{"formula": "RhSiSe", "sg": "Pbca", "xc": "r²SCAN", "electronic permittivity by r2SCAN": 17.07}
{"formula": "GaTeCl", "sg": "Pnnm", "xc": "HSE06+D3", "calculated band gap [eV]": 3.02}
{"formula": "Te4S", "sg": "P3221", "xc": "r2SCAN+rVV10", "density [g/cm³]": 5.63, "energy above competing phases [meV/atom]": 18, "cohesive energy [eV/atom]": 2.60}
{"formula": "Hf2(CN2)F6", "sg": "I222", "xc": "r2SCANh", "volume [Å³/atom]": 11.3}
{"formula": "aluminum nitride(120)", "sg": "Pmn21", "xc": "r²SCAN", "surface energy [J/m2]": 2.55}
{"formula": "CdTiN2", "sg": "Pna21", "xc": "r²SCAN", "formation energy [eV/atom]": -0.87}
{"formula": "Nd2CaNS2", "sg": "P-3m1", "xc": "r²SCAN", "mean ε2 of the transitions between bands from 800 to 2500 nm": 2.8, "mean absorption of a small sphere in water from 700 to 1350 nm [μm² per μm³]": 18.2, "mean absorption of a small sphere in water from 400 to 700 nm [μm² per μm³]": 13.4}
{"formula": "double perovskite IrYSr2O6", "sg": "P21/c", "xc": "GGA-PBEsol", "mean spin polarisation of a current that phonons alone scatter [%]": -100, "largest spin polarisation along any direction of a current that phonons alone scatter [%]": 100, "size of the mean spin polarisation of a current that phonons alone scatter [%]": 100, "phonon-limited resistivity at 300 K along the best direction [μΩ cm]": 72.65}
{"formula": "In2SeS2", "sg": "I41md", "case": "temperature: 300", "xc": "HSE", "mean lattice thermal conductivity with one isotope of each element at 300 K by the Boltzmann equation in HSE06 [W/(m K)]": 1.73, "share of the heat-carrying phonons' scattering that is by four-phonon collisions at 300 K by the Boltzmann equation in HSE06 [%]": 34.7, "free path beyond which half of the heat is carried at 300 K by the Boltzmann equation in HSE06 [nm]": 76.0}
{"formula": "Cr3Fe2O12", "sg": "P21/c", "xc": "r2SCAN+U", "density [g/cm³]": 3.13, "energy above competing phases [meV/atom]": -27}
{"formula": "Sc7B10S2", "sg": "P-31m", "xc": "r²SCAN", "formation energy [eV/atom]": -1.04}
{"formula": "S", "sg": "R-3", "experiment": "S (monoclinic, P21/c): formation enthalpy 0.0031 eV/atom (298 K, calorimetry)", "xc": "optB86b-vdW", "formation energy [eV/atom]": 0.03}
{"formula": "RhAlCu2O4", "sg": "P-3m1", "xc": "HSE", "remark": "with a line 91% as strong at 595 cm⁻¹", "strongest infrared line in HSE06 [cm⁻¹]": 426}
{"formula": "Mo2TiC3", "sg": "P63/mmc", "xc": "r²SCAN", "volume [Å³/atom]": 10.3}
{"formula": "cubic potassium tantalate", "case": "temperature: 300", "experiment": "thermal conductivity 13.4 W/(m K) (300 K, 3-omega)", "xc": "HSE", "lattice thermal conductivity in its best direction at 300 K by the Boltzmann equation in HSE06 [W/(m K)]": 6.58, "mean lattice thermal conductivity with one isotope of each element at 300 K by the Boltzmann equation in HSE06 [W/(m K)]": 6.60, "share of the heat-carrying phonons' scattering that is by four-phonon collisions at 300 K by the Boltzmann equation in HSE06 [%]": 31.3, "free path beyond which half of the heat is carried at 300 K by the Boltzmann equation in HSE06 [nm]": 3.7, "lattice thermal conductivity along a at 300 K by the Boltzmann equation in HSE06 [W/(m K)]": 6.58, "lattice thermal conductivity along b at 300 K by the Boltzmann equation in HSE06 [W/(m K)]": 6.58}
{"formula": "InAl7N8", "sg": "Cm", "xc": "r2SCANh", "electronic permittivity": 4.35, "lowest optical vibration at Γ [cm⁻¹]": 149, "highest vibration at Γ, with the longitudinal shift [cm⁻¹]": 895}